Ca2MnSbO6 (C2/m) (+2.4% shear strain between [001] and [010]) was studied in hybrid DFT (HSE06) (remark: not the ground state), where its direction-averaged hole mass mh (harmonic mean) equals 1.116 mₑ, its maximum site-projected spin moment equals 3.468 μ_B, its strain energy equals 1.880 meV per atom and its shear stress τ equals 2.125 GPa.
Mo3Rh2Cu3 (R32) was studied in DFT (r2SCAN), where its theoretical density equals 10.24 g/cm^3, its mean nearest-neighbour distance equals 2.520 angstrom, its cell length a equals 7.184 angstrom, its unit-cell edge length c equals 7.447 angstrom and its mean Rh-site bond distance (CN = 12) equals 2.717 angstrom.
tetragonal Ca₂VO₄ (I4̄2d) (spin polarization neglected) was studied in MS2, where its reflectance at 589 nm equals 10.40 %, its optical constant n at 589 nm equals 1.950, its extinction coefficient at 589 nm equals 0.053, its optical constant n at 193 nm equals 2.058 and its extinction coefficient at 193 nm equals 0.980.
Within PET-MAD-S 1.6 (machine-learned potential), L12 Au₃Cu is found to have a volume per atom of 16.3 Å^3/atom. In experiments on Au3Cu (Pm-3m), the volume is 15.76 Å³/atom (diffraction).
orthorhombic Ta₃CuAu₂Zn₆ (Cmmm) was studied in TM (remark: doubtful: the cell isn't fully relaxed), where its average DOS within approximately ±0.4 eV of the Fermi level equals 0.370 states/eV per atom.
Within HSE06+D3(BJ), monoclinic SbS (C2/c) (pressurized to 3 GPa) is found to have a theoretical VBM–CBM gap of 0.71 eV.
Within hybrid DFT (HSE06), cubic Cs₃SO₄H (P4̄3m) (at the lattice parameters of Cs₃SO₄F) is found to have a ν (Hill average) of 0.265, a longitudinal sound velocity vl (polycrystalline) of 3.040 km s⁻¹, a polycrystalline shear wave velocity of 1.718 km s⁻¹ and a θD from the mean sound velocity of 198.4 K.
tetragonal MgCd₂Hg₂Se₅ (I4̄m2) (-0.8% isotropic strain within the (001) plane) was studied in PET-OMAD-S (machine-learned potential), where its volume per atom equals 27.9 Å^3/atom.
orthorhombic La₂NiCuGe₄ (Amm2) was studied in SevenNet-0 (machine-learned potential), where its bulk modulus B equals 92 GPa.
tetragonal Co₃Ni (I4/mmm) (uniaxial strain ε = +2% along [110]) was studied in SevenNet-0 (machine-learned potential), where its strain energy equals 2.317 meV per atom and its uniaxial stress (+ tensile, − compressive) equals 3.360 GPa.
Within MACE-MPA-0 (machine-learned potential), monoclinic TaNb₂Ni₂Al₇ (Cm) (remark: without LO-TO splitting) is found to have a highest phonon wavenumber at q = 0 (without LO–TO splitting) of 368 cm⁻¹.
Within MACE-MPA-0 (machine-learned potential), monoclinic Cu₂CdSiSe₃Te (Cm) is found to have a bulk modulus B of 53 GPa.
TiO2-II (Pbcn) was studied in hybrid DFT (HSE06), where its theoretical VBM–CBM gap equals 4.21 eV. Measurements on TiO2 (Pbcn) find a band gap of 3.18 eV (powder, nanostructure, valence-loss EELS and UV-VIS diffuse reflectance).
Within LAK, SnMo3Se6Te2 (P3m1) (at 4.5 GPa) is found to have an average DOS within approximately ±0.4 eV of the Fermi level of 0.537 states/eV per atom.
Within MS1, tetragonal Sr₂Ca₂Sb₂S (I4/mmm) is found to have an effective mass of electrons of 0.29 mₑ.
Within PET-OMat-S (machine-learned potential), orthorhombic EuPtAl₂ (Cmcm) is found to have a bulk modulus B of 69 GPa.
Within MACE-MPA-0 (machine-learned potential), rhombohedral Sc₂TiBiO₆ (R3) is found to have a bulk modulus B of 137 GPa.
Within DFT-LDA, Ti2ZrGeO8 (I-42m) (remark: doubtful: it includes the strain energy of another functional's geometry) is found to have an enthalpy of formation of -3.12 eV per atom.
Within MACE-MPA-0 (machine-learned potential), cubic FeCu₇ (Fm3̄m) is found to have an enthalpy of formation of 0.11 eV per atom.
tetragonal RuPtCoAl₃ (P4mm) (+1.5% isotropic strain within the (001) plane) was studied in PET-OMat-S (machine-learned potential), where its volume per atom equals 13.6 Å^3/atom.
cubic Hf₄NiPd₇Al₄ (P4̄3m) was studied in DFT (PBEsol), where its average DOS within approximately ±0.4 eV of the Fermi level equals 0.564 states/eV per atom.
tetragonal YPt₂Ge₂ (P4/nmm) (pressurized to 3 GPa) was studied in WC, where its average DOS within approximately ±0.2 eV of the Fermi level equals 0.520 states/eV per atom.
Within hybrid DFT (HSE06), trigonal SnReMoS₆ (P3m1) is found to have an average DOS within approximately ±0.2 eV of the Fermi level of 0.120 states/eV per atom, a spin polarisation near the Fermi level of 18.33 % and a maximum site-projected spin moment of 0.754 μ_B.
Within DFT (r2SCAN), monoclinic Pt₃Si (-3% isotropic strain within the (100) plane) is found to have a cell length a of 7.791 angstrom, a b-axis lattice constant of 7.625 angstrom, a unit-cell edge length c of 5.227 angstrom, a theoretical density of 17.41 g/cm^3, a mean nearest-neighbour distance of 2.367 angstrom and a shortest Si–neighbor distance in the first coordination shell of 2.320 angstrom. As measured, Pt3Si (C2/m) has a = 7.724, b = 7.767, c = 5.39 Å (on the paper's own axes). As measured, unstrained Pt3Si (α, low-temperature, GePt3 type, C2/m) has a density of 17.56 g/cm³.